Simulation summary

Within PBEsol, CuIr2W [I4/mmm] is found to have a lowest Γ-point phonon frequency excluding acoustic modes (imaginary reported as negative) of 133.5 cm-1. Within LDA, Au5IrCr2 [I4/mmm] (remark: doubtful: it includes the strain energy of another functional's geometry) is found to have a mixing energy relative to CrIr3 and CrAu3 in the Pm-3m structure of 100.2 meV atom⁻¹. Mg4Na2Cs2SbAs3 [I4mm] (-1.2% biaxial strain in the (001) plane) was studied in r2SCAN (remark: without LO-TO splitting), where its maximum zone-center phonon frequency (no LO-TO splitting) equals 346 cm-1. Within PBEsol, AgBa2LiSb2 [P-6m2] is found to have an atomic volume of 30.5 Å^3/atom. Within r2SCAN+SOC, Al3PtLa2 [R-3m] (at 2 GPa) is found to have a mean density of states in a window of roughly ±0.2 eV centred on EF of 0.498 states/eV per atom. C15 TaV2 [Fd-3m] (-3% uniaxial strain along [110], other dimensions held) was studied in HSE06, where its mean density of states in a window of roughly ±0.2 eV centred on EF equals 1.029 states/eV per atom, its energy relative to the unstrained structure equals 9.212 meV atom⁻¹ and its uniaxial stress (tension positive) equals -7.718 GPa. Within rVV10, Hf2S2SeTe [P3m1] (on the lattice of Ti2S2SeTe) is found to have a calculated band-gap energy of 0.00 eV. Within PBEsol, AgY [Cmcm] is found to have an E_form of -0.32 eV per atom. Experiment gives AgY (Pm-3m) a formation enthalpy of -53.6 kJ/mol. Within PBEsol, hcp strontium is found to have an atomic volume of 52.3 Å^3/atom. Experiment gives Sr (Fm-3m) a volume of 56.32 Å³/atom (diffraction). Within PBEsol, SnZnCo2 [Fm-3m] (+0.8% biaxial strain in the (110) plane) (remark: without LO-TO splitting) is found to have a maximum zone-center phonon frequency (no LO-TO splitting) of 234 cm-1. AlGaBeSe4 [I-4] (+1.6% biaxial strain in the (001) plane, other dimensions held) was studied in WC, where its calculated smallest direct gap equals 1.592 eV. In2Ga3AlAs6 [P3m1] was studied in r2SCAN (remark: without LO-TO splitting), where its maximum zone-center phonon frequency (no LO-TO splitting) equals 369 cm-1. Sn2Hf [Cmcm] (-0.75% biaxial strain in the (001) plane) was studied in HSE06 (remark: without LO-TO splitting), where its maximum zone-center phonon frequency (no LO-TO splitting) equals 183 cm-1. CaGeTeSe [P2/m] was studied in r2SCAN, where its effective mass of electrons equals 0.24 m₀. Within HSEsol, ordered Sc0.875Al0.125N [I4/mmm] is found to have a calculated smallest direct gap of 0.981 eV. divanadium hydride (V2H) [C222] was studied in r2SCAN, where its ρ equals 5.879 g/cm³, its nearest-neighbor distance averaged over all atoms equals 1.775 angstrom, its unit-cell edge length a equals 3.070 angstrom, its unit-cell parameter b equals 4.351 angstrom, its lattice parameter c equals 4.352 angstrom and its V-site bond length averaged over the 2 nearest neighbours equals 1.775 angstrom. Within LDA, ordered Na1.5Li0.5Se [P-4m2] (remark: without LO-TO splitting) is found to have a maximum zone-center phonon frequency (no LO-TO splitting) of 302 cm-1. Ga2NAs [R3m] (at 12 GPa) was studied in HSE06, where its calculated band-gap energy equals 0.00 eV. Ga2BaSe2Te2 [Cccm] was studied in TASK (remark: doubtful), where its orientationally averaged effective hole mass (harmonic average) equals 0.692 m₀. Within PBEsol0, Al8PAs6Sb [R3m] is found to have a calculated smallest direct gap of 2.157 eV. KCsTe [P4/nmm] was studied in PBEsol, where its effective mass of electrons equals 0.25 m₀. Within PBEsol, nickel monogermanide (NiGe) [P213] is found to have a bulk elastic modulus of 156 GPa. Within PBEsol, YCdAsSe [R3m] is found to have an orientationally averaged effective hole mass (harmonic average) of 1.399 m₀, an arithmetic mean of the Voigt and Reuss shear moduli of 7.84 GPa, a Hill Young's modulus EH of 22.31 GPa, an elastic constant C11 of 59.44 GPa and an elastic constant C12 of 39.66 GPa. SnNa2MgSSe3 [Cm] was studied in HSE06, where its effective mass of electrons equals 0.28 m₀. AsSeCl [P3m1] was studied in HSE06+D3(BJ) (remark: doubtful: it includes the strain energy of another functional's geometry), where its E_form equals -0.36 eV per atom. Within HSE06, BiPb2Sr [P4/mmm] (-0.8% biaxial strain in the (110) plane) (remark: without LO-TO splitting) is found to have a maximum zone-center phonon frequency (no LO-TO splitting) of 129 cm-1. Ca3SeC3 [Cmmm] (+0.5% uniaxial strain along [010]) was studied in PET-MAD-S 1.6+D3(BJ) (machine-learned potential), where its atomic volume equals 20.7 Å^3/atom. ordered RuGa0.5Al0.5 [P4/mmm] was studied in PBEsol, where its Debye temperature from elastic wave velocities equals 484.4 K. Within r2SCAN+D3(BJ), ZnSb2Te [R3m] is found to have a lowest Γ-point phonon frequency excluding acoustic modes (imaginary reported as negative) of 36.21 cm-1. Within EV93, VHf2S3Te3 [P3m1] is found to have a mean density of states in a window of roughly ±0.2 eV centred on EF of 0.440 states/eV per atom, an electron spin polarization in an energy window around EF of 51.22 % and a largest on-site spin moment of 1.596 Bohr magnetons. Within SG4, CdZnCa2Si2 [C2/m] is found to have a mean density of states in a window of roughly ±0.4 eV centred on EF of 0.228 states/eV per atom. Within DD-RSH-CAM, Ca2SnF8 [C2/m] (+2.25% shear strain between [010] and [001]) is found to have a calculated smallest direct gap of 11.41 eV.